compound; space group; case; measured; functional; remark; result
Ba5CuZn4; P4/mmm, No. 123; -; -; PBEsol; -; bulk modulus 25 GPa
RbV2S2O; P4/mmm, No. 123; -; -; LDA; doubtful: it includes the strain energy of another functional's geometry; E_form -1.58 eV/atom
NaLiV2Se3S; C2/m, No. 12; +3% equibiaxial strain in (001), other strain components zero; -; HSE06; doubtful; directionally averaged hole effective mass (harmonic mean) 1.228 m₀
Cs2TeCl2Br4; I4/mmm; -; -; r2SCAN; -; conduction-band effective mass 0.52 m₀
C4H6Cl10Ge4; P-1, No. 2; uniaxial strain ∥ [010]: -0.5%; -; r2SCAN+D3(BJ)-ATM; -; "strain energy 0.010 meV/atom; applied uniaxial stress (σ > 0 for tension) -0.044 GPa"
Si5C2Ge3; R3m; -; -; MACE-MPA-0 (machine-learned potential); -; wavenumber of the lowest-lying optical phonon at the Brillouin zone centre (negative if imaginary) 54.70 cm^-1
Co4RhAl5; P4/mmm, No. 123; -; -; PBEsol+SOC; doubtful; density of states N(E) averaged over approximately EF ± 0.2 eV 0.459 states/eV per atom
Mn3Sn; Fm-3m, No. 225; -; -; HSE06; not the ground state; total magnetic moment per atom 3.10 μ_B/atom
KGaPbS4; I-4, No. 82; -; -; PBEsol; -; "elastic stiffness constant C13 10.95 GPa; elastic stiffness constant C33 18.96 GPa; elastic stiffness constant C44 7.65 GPa; Voigt-Reuss-Hill Poisson ratio ν_VRH 0.283; isotropic aggregate VP 2.758 km s⁻¹; polycrystalline transverse sound velocity 1.517 km s⁻¹"
IrCuAl2; Cmme, No. 67; -; -; r2SCAN; -; E_form -0.72 eV/atom
NiGaF5; Immm, No. 71; constrained to the ZnGaF5 lattice; -; PBEsol+U; -; maximum local spin moment 1.823 μ_B
Mn2RuGa; P4/mmm, No. 123; pressure: 8 GPa; -; r2SCAN; -; cell volume per atom 13.1 Å³ per atom
Cs2HfO3; P21/c; -; -; r2SCAN+D3(BJ); -; wavenumber of the lowest-lying optical phonon at the Brillouin zone centre (negative if imaginary) 16.12 cm^-1
Ni2PdSn2; P3m1; +0.5% biaxial strain in the (0001) plane; -; r2SCAN; -; "density of states N(E) averaged over approximately EF ± 0.2 eV 0.434 states/eV per atom; strain energy 0.688 meV/atom; mean in-plane normal stress in the tension-positive convention 1.531 GPa"
RuSb4; C2221; -; -; r2SCAN+D3(BJ); -; directionally averaged hole effective mass (harmonic mean) 0.741 m₀
AlGeTaO6; P4_2nm, No. 102; -; -; BEEF-vdW; -; conduction-band effective mass 0.76 m₀
NaGaBi; C2/m, No. 12; +2.4% [100]/[010] shear strain; -; HSE06; -; density of states N(E) averaged over approximately EF ± 0.2 eV 0.042 states/eV per atom
RhCo3P; Pm-3m; -; -; LDA; -; total magnetic moment per atom 0.97 μ_B/atom
Hf2ZrTiO8; C2/m, No. 12; -; -; SevenNet-l3i5 (machine-learned potential); -; cell volume per atom 12.3 Å³ per atom
LiZn2AlSe4; I-4; on the lattice of LiCd2AlSe4; -; PBEsol; -; "elastic stiffness constant C13 20.19 GPa; elastic stiffness constant C33 51.43 GPa; elastic stiffness constant C44 27.25 GPa; Voigt-Reuss-Hill Poisson ratio ν_VRH 0.211; isotropic aggregate VP 3.877 km s⁻¹; polycrystalline transverse sound velocity 2.347 km s⁻¹"
La2SnBr2; P-3m1, No. 164; -; -; r2SCAN+D3(BJ); -; bulk modulus 25 GPa
Sn2HfPbO6; R3, No. 146; -; -; rev-vdW-DF2; -; E_form -1.91 eV/atom
MoN; Pnma, No. 62; -; MoN (P63mc): volume = 10.01 Å³/atom (diffraction); PET-MAD-S 1.6 (machine-learned potential); -; cell volume per atom 10.1 Å³ per atom
Sn3ZrS4Se4; P2/m; -; -; LDA; doubtful: the gap is so narrow that the bands may be crossed or inverted; computed band gap 0.04 eV